Simulation summary

Crystal & Symmetry & Case & Theory & Result & measured \\
\hline
monoclinic LiGd$_2$VO$_6$ (lithium gadolinium vanadium oxide) & P2$_1$/c, #14 & - & PBE & net spin moment 0.0 Bohr magnetons per atom & - \\
orthorhombic Sc$_6$Ir$_2$Al intermetallic & Immm, #71 & - & r2SCAN & cell volume per atom 21 Å³/atom & - \\
triclinic Si$_3$B$_4$O$_{12}$ & P1, #1 & - & PBE & cell volume per atom 28 Å³/atom & - \\
tetragonal NiOs$_2$Ir$_2$ intermetallic & I4/mmm, #139 & without spin polarization & r2SCAN & cell volume per atom 13 Å³/atom & - \\
LuScNi2P2 & P-3m1 & - & r2SCAN & bulk elastic modulus 141 GPa & - \\
tetragonal NaTl$_2$VSe$_4$ (sodium thallium vanadium selenide) & I$\bar{4}$2m, #121 & - & r2SCAN+rVV10 & mass density 5.73 g/cm³; energy relative to competing phases 100 meV per atom; cohesive energy of the solid 3.38 eV atom⁻¹; D(E$_F$) 0.13 per eV per atom & - \\
cubic Ba$_2$GaNbO$_6$ (barium gallium niobium oxide) & Fm$\bar{3}$m, #225 & - & r2SCANh & cell volume per atom 13 Å³/atom & - \\
trigonal Li$_2$NdTe$_2$ (lithium neodymium telluride) & P$\bar{3}$m1, #164 & - & r2SCAN & formation enthalpy -1.4 eV atom⁻¹ & - \\
Ba2Sr2Mn2Fe2O9 & P4/mmm & - & r2SCAN & mass density 5.78 g/cm³; energy relative to competing phases 70 meV per atom; cohesive energy of the solid 5.27 eV atom⁻¹ & - \\
LiCaBi & F-43m & - & HSE06 & calculated lowest direct bandgap 1.95 eV & - \\
tetragonal Co$_2$Al$_2$Si (cobalt aluminum silicide) & P$\bar{4}$c2, #116 & - & r2SCAN & formation enthalpy -0.3 eV atom⁻¹ & - \\
1T-MnLi$_2$O$_2$ & - & - & HSE06 & calculated lowest direct bandgap 4.40 eV & - \\
VSiO3 & R-3 & bands: r2scan & constrained RPA (on r2SCAN's bands without spin) & U_cRPA (frontier d bands) 5.1 eV; on-site exchange interaction J of the frontier d bands in the constrained random-phase approximation 0.48 eV; U/W for the frontier d manifold in the constrained random-phase approximation 2.07 & - \\
rhombohedral Na$_4$Li intermetallic & R$\bar{3}$m, #166 & - & r2SCAN & formation enthalpy 0.0 eV atom⁻¹ & - \\
HfTeSe & P3m1 & - & r2SCAN+rVV10 & cell volume per atom 28 Å³/atom & - \\
IrBS3 & C2/c & - & HSE06 & calculated lowest direct bandgap 1.63 eV & - \\
trigonal LaRhI (lanthanum rhodium iodide) & P$\bar{3}$m1, #164 & - & vdW-DF-cx & net spin moment 0.0 Bohr magnetons per atom & - \\
trigonal MnCl (manganese chloride) & P$\bar{3}$m1, #164 & - & r2SCAN+rVV10 & formation enthalpy -1.0 eV atom⁻¹ & - \\
3R-CaSi$_2$ & R$\bar{3}$m, #166 & - & r2SCAN+rVV10 & formation enthalpy -0.4 eV atom⁻¹ & CaSi2 (6-layer polytype, R-3m): formation enthalpy -113.4 kJ/mol (powder, 298 K, Knudsen effusion mass spectrometry and microbalance) \\
rhombohedral NiBO$_3$ & R$\bar{3}$, #148 & - & PBE & maximum magnetic moment on an individual atom 1.37 μB; μ_0M_s 0.00 T; magnetic energy difference ΔE = E$_{other}$ − E$_{FM}$ (lowest-energy other order) -10 meV per magnetic atom & - \\
Zr4FeNi & I422 & - & r2SCAN & formation enthalpy -0.1 eV atom⁻¹ & - \\
Cs2BiGaBr6 & C2/m & - & rev-vdW-DF2 & formation enthalpy -1.2 eV atom⁻¹ & - \\
KAg(IO3)2 & P-1 & - & r2SCAN & cell volume per atom 21 Å³/atom & - \\
orthorhombic TlAuHfSe$_3$ (thallium gold hafnium selenide) & Cmcm, #63 & - & r2SCAN & calculated band gap E$_g$ 0.6 eV & - \\